1. GaIrLi2 (331) surface [#216]: PBE surface energy σ 1.06 J m⁻²
2. Li2Ca3Rh7 [R-3m], (10-11) surface: r2SCAN surface energy σ 1.43 J m⁻²
3. Pb2CrO5 [C2/m]: r2SCAN+rVV10 enthalpy of formation -1.70 eV atom⁻¹; vs measured: formation enthalpy -1.518 eV/atom (298.15 K, acid solution calorimetry)
4. lutetium oxide chloride [#129]: r2SCAN enthalpy of formation -3.32 eV atom⁻¹; vs measured: LuOCl (R-3m): formation enthalpy -981 kJ/mol (powder, 298 K, oxide melt drop solution calorimetry)
5. Rh3Y2Ge [#166]: r2SCAN D_calc 8.76 g/cm3, ΔE vs. competing phases -12 meV/atom, cohesive energy (E_coh) 5.66 eV atom⁻¹, density of states at the Fermi level 0.53 per eV per atom
6. ScRu4B4 [I41/acd], compare: mixture: LDA against the same mixture ΔE_LDA vs. competing-phase mixture 72 meV/atom
7. BP, doped with 10^18.25 cm⁻³ Be, grown at 1100 °C with anion share 1: VASP (PBEsol with hybrid band edges) (remark: in holes, at the solubility limit) log10 of the doping limit per cubic centimeter 18.03
8. ScS [P63/mmc]: r2SCAN volume per atom 18.0 Å3/atom; vs measured: ScS (Fm-3m): volume 17.23 Å³/atom (diffraction)